Computed values

Crystal  Space group  Case  Method  Remark  Calculated electronic band gap [eV]  measured
Li4Cl3Br  C2/m  -  PBEsol  -  5.46  -
monoclinic Cd4ZnS3Se2  Cm  -  HSE06@PBE  -  1.57  -
tetragonal Ta2NbC3  I4/mmm  (110) surface plane, 8.9 Å film  PW91  -  0.00  -
orthorhombic Ta2Se5  Pmmn  2D sheet, 1 layer  HSE06@PBE  -  1.58  -
monoclinic Sr6Ca3La5  Pm  -  PBEsol  -  0.00  -
HfO2  -  (100)-cut slab, about 10 Å thick, with Se for the outermost O  HSE06@PBE  -  1.82  -
orthorhombic MnCoP  Pnma  (010) surface plane, 5.1 Å film  LDA  -  0.00  -
rhombohedral AgHF2  R-3m  (11-20) surface plane, 5.5 Å film  PBEsol  -  2.01  -
trigonal B2NP  P3m1  (11-20) surface plane, 7.2 Å film  PBEsol  -  0.93  -
tetragonal VRuN  I-4m2  (100) surface plane, 6.1 Å film  r2SCAN  -  0.00  -
hexagonal Na3LiS4  P-6m2  (11-20) surface plane, 4.3 Å film  vdW-DF  -  1.82  -
hexagonal HfNi2Sb  P63/mmc  (10-10) surface plane, 7.2 Å film  PBEsol  -  0.00  -
tetragonal Cd2TeSe  P-4m2  -  HSE06  -  1.25  -
monoclinic CrCl3  -  -  LDA  -  1.27  optical gap 3.1 eV (monoclinic layered, optical transmission)
trigonal Ge2SbInS5  P3m1  -  r2SCAN+SOC  -  0.77  -
tetradymite-type Bi2Se2Te  -  2D sheet, 3 layers  HSE06@PBE  -  1.07  bulk Bi2Se2Te (alloy, R-3m): band gap 0.25 eV (ARPES at 10-80 K)
Zr4SiN3  P2/m  -  AM05  -  0.00  -
3R-WS2  R3m  sheet, 2 layers  r2SCAN+D3(BJ)  -  1.50  WS2 (R3m): optical gap 2.02 eV (film, 1 layer, photoluminescence band centre)
tetragonal CsLiBr2  P4/nmm  -  HSE06@PBE  -  5.17  -
Ge2BiSbTe5  Cm  -  PBE  doubtful: the gap is so narrow that the bands may be crossed or inverted  0.10  -
galena (PbS)  Fm-3m  (001) surface plane, 8.9 Å film  PBE  -  0.94  bulk PbS (NaCl type, Fm-3m): band gap 0.42 eV (300 K, direct)
orthorhombic HfTiSi4  F222  -  PW91  -  0.00  -
monoclinic BaSnS2  P21/c  (010) surface plane, 18.7 Å film  HSE06@PBE  -  2.52  bulk BaSnS2 (monoclinic, P21/c): band gap 2.4 eV
hexagonal NaSnP  P63mc  -  PBE  -  0.59  band gap 0.95 eV (powder, diffuse reflectance)
rhombohedral MoSeTe  R3m  -  HSE06@PBE  -  1.10  -
orthorhombic In2Ga2AlAs5  Imm2  (100) surface plane, 6.2 Å film  PBE  doubtful: the gap is so narrow that the bands may be crossed or inverted  0.11  -
rock-salt YSb  Fm-3m  -  rev-vdW-DF2  -  0.00  -
monoclinic Ga5Sb4As  Cm  -  PBEsol  -  0.00  GaAs0.2Sb0.8 (alloy, F-43m): band gap 0.68 eV (polycrystal, 300 K, optical)
monoclinic Ta2TiVO8  Cm  -  HSE06  -  0.00  -
monoclinic Ge4Se3S  Pm  -  HSE06  -  1.32  GeS0.25Se0.75 (alloy, Pnma): band gap 1.27 eV (nanostructure, diffuse reflectance)
6H-PbI2  -  -  HSE06@PBE  -  2.81  PbI2 (P-3m1): band gap 2.52 eV (bulk crystal)
MnP-type PdGe  -  (001) surface plane, 12.4 Å film  r2SCAN+D3(BJ)-ATM  -  0.00  -